Computed values

A B_{Sn} center in zinc-blende SnC (12.5% B doping) was studied in DFT-PBE, where its computed largest energy gap near the Fermi level equals 0.658 eV and its computed occupied-unoccupied gap equals 0.000 eV.

A Sb_{As} (q = 0) center in Al2Ga3As2Sb3 [No. 8] (simulation box of 30 atoms) was studied in DFT-PBE, where its computed largest energy gap near the Fermi level equals 0.422 eV and its computed occupied-unoccupied gap equals 0.422 eV.

Within DFT-PBEsol, GeSi5 [No. 119] is found to have a computed largest energy gap near the Fermi level of 0.436 eV and a computed occupied-unoccupied gap of 0.436 eV.

Cu2AlGaS4 [I-4] was studied in DFT-HSE06, where its computed largest energy gap near the Fermi level equals 2.610 eV and its computed occupied-unoccupied gap equals 2.610 eV.

A V_{Te} (q = 0) center in β-SnTe (simulation box of 32 atoms) was studied in DFT-PBE, where its computed largest energy gap near the Fermi level equals 0.415 eV and its computed occupied-unoccupied gap equals 0.415 eV. When undoped SnTe (NaCl type, Fm-3m) is measured, the band gap is 0.3 eV.

Within DFT-PBEsol, luzonite-type Ga0.75In0.25P [No. 215] is found to have a computed largest energy gap near the Fermi level of 1.166 eV and a computed occupied-unoccupied gap of 1.166 eV.

Within DFT-r2SCAN, a V_{K} (q = 0) center in Pt2KS3 [No. 166] (simulation box of 24 atoms) is found to have a computed largest energy gap near the Fermi level of 1.371 eV and a computed occupied-unoccupied gap of 0.000 eV.

Within HSE06@PBE, a Sb_{Ge} center (site 1 of 2) in GeSe2 [No. 43] (sublattice concentration 1/12) is found to have a computed largest energy gap near the Fermi level of 0.683 eV, a computed occupied-unoccupied gap of 0.592 eV, a net spin magnetic moment per cell of 1 Bohr magnetons and a largest single-site spin moment (m_max) of 0.134 Bohr magnetons. In the lab, undoped GeSe2 (amorphous, glass) shows an optical gap of 2.24 eV (approximate).

Within r2SCAN+D4, AgHgAsS3 [Cc] is found to have a computed largest energy gap near the Fermi level of 1.412 eV and a computed occupied-unoccupied gap of 1.412 eV. As measured, it has a band gap of 1.9 eV (powder).

Al2Ga2P3As [No. 38] was studied in HSE06@PBE, where its computed largest energy gap near the Fermi level equals 2.007 eV and its computed occupied-unoccupied gap equals 2.007 eV.

Within DFT-HSE06, ordered Ge0.5Si0.5O2 [No. 47] is found to have a computed largest energy gap near the Fermi level of 5.015 eV and a computed occupied-unoccupied gap of 5.015 eV.

A Cd_{Na} center in ScNaO2 [No. 166] (+4.5% biaxial strain in the (0001) plane, 1/7 doping) was studied in DFT-HSE06, where its computed largest energy gap near the Fermi level equals 3.347 eV, its computed occupied-unoccupied gap equals 0.479 eV, its net spin magnetic moment per cell equals 0.988 Bohr magnetons and its largest single-site spin moment (m_max) equals 0.309 Bohr magnetons.

Within DFT-r2SCAN, a neutral Li-on-Nb antisite in LiNbO2 [P63/mmc] (32-atom cell) is found to have a computed largest energy gap near the Fermi level of 0.277 eV and a computed occupied-unoccupied gap of 0.000 eV.

Sn substituting for In in InAl2N3 [P21] (1 in 4) was studied in PBEsol+D3(BJ), where its computed largest energy gap near the Fermi level equals 1.345 eV and its computed occupied-unoccupied gap equals 0.000 eV.

A Cl_{Te} center (site 3 of 4) in MoTe4Br [No. 2] (sublattice concentration 1/16) was studied in HSE06@PBE (remark: doubtful), where its computed largest energy gap near the Fermi level equals 0.688 eV and its net spin magnetic moment per cell equals 1 Bohr magnetons.

A Si_{Ga} center in Al2GaInO6 [No. 146] (sublattice concentration 1/4) was studied in DFT-PBE, where its computed largest energy gap near the Fermi level equals 2.792 eV and its computed occupied-unoccupied gap equals 0.000 eV.

Within DFT-PBE, a V_{N} (q = 0) center (site 5 of 6) in Al3InSc2N6 [No. 38] (simulation box of 24 atoms) is found to have a computed largest energy gap near the Fermi level of 0.771 eV and a computed occupied-unoccupied gap of 0.000 eV.

ordered Hf0.5Zr0.5O2 [No. 119] was studied in DFT-PBE, where its computed largest energy gap near the Fermi level equals 4.028 eV and its computed occupied-unoccupied gap equals 4.028 eV.

Within DFT-PBE, ZnCd2Te3 [No. 44] is found to have a computed largest energy gap near the Fermi level of 0.863 eV and a computed occupied-unoccupied gap of 0.863 eV.

MgBa2B6O12 [No. 148] was studied in WC, where its computed largest energy gap near the Fermi level equals 5.155 eV and its computed occupied-unoccupied gap equals 5.155 eV. In experiments on it, the optical gap is 6.97 eV (single crystal, UV transmission cut-off).

A neutral Cu interstitial in InAl5N6 [Cm] (36-atom cell) was studied in DFT-PBE, where its computed largest energy gap near the Fermi level equals 1.930 eV and its computed occupied-unoccupied gap equals 0.000 eV.

Within PBEsol+D3(BJ), Al2CO [No. 187] is found to have a computed largest energy gap near the Fermi level of 1.832 eV and a computed occupied-unoccupied gap of 1.832 eV.

A Sc_{Hf} center in Hf2PbSrO6 [No. 121] (sublattice concentration 1/8) was studied in DFT-PBE, where its computed largest energy gap near the Fermi level equals 3.408 eV and its computed occupied-unoccupied gap equals 0.000 eV.

An As_{S} center in Al4Te2SeS [No. 6] (sublattice concentration 1/4) was studied in RPBE, where its computed largest energy gap near the Fermi level equals 1.162 eV and its computed occupied-unoccupied gap equals 0.079 eV.

A P_{Se} center (site 3 of 4) in ordered W0.75Mo0.25Se2 [No. 25] (sublattice concentration 1/16) was studied in PBE+D3(BJ), where its computed largest energy gap near the Fermi level equals 0.448 eV and its computed occupied-unoccupied gap equals 0.000 eV.

A P_{S} center (site 2 of 3) in Mo2WS3Se3 [No. 8] (11.1% P doping) was studied in PBE+D3(BJ), where its computed largest energy gap near the Fermi level equals 0.607 eV and its computed occupied-unoccupied gap equals 0.000 eV.

A two-dimensional crystal of PbCl2 was studied in LAK, where its computed largest energy gap near the Fermi level equals 3.611 eV and its computed occupied-unoccupied gap equals 3.611 eV.

Within PW91, a K_{Na} center in Li2NaH3 [No. 164] (sublattice concentration 1/9) is found to have a computed largest energy gap near the Fermi level of 3.965 eV and a computed occupied-unoccupied gap of 3.965 eV.

Within DFT-PBE, MoWS2Se2 [No. 187] is found to have a computed largest energy gap near the Fermi level of 0.837 eV and a computed occupied-unoccupied gap of 0.837 eV. Experimentally, MoWS2Se2 (alloy, P63/mmc) has an optical gap of 1.74 eV (nanostructure, UV-Vis absorbance).

Within DFT (LDA), a Ga_{i} (q = 0) center in Al5GaN6 [No. 8] (simulation box of 36 atoms) is found to have a computed largest energy gap near the Fermi level of 1.247 eV and a computed occupied-unoccupied gap of 0.000 eV.

MgSr2BaGe2O8 [No. 164] was studied in r2SCANh, where its computed largest energy gap near the Fermi level equals 5.321 eV and its computed occupied-unoccupied gap equals 5.321 eV.

Within vdW-DF, AgCuGa2Se4 [I-4] is found to have a computed largest energy gap near the Fermi level of 0.377 eV and a computed occupied-unoccupied gap of 0.377 eV.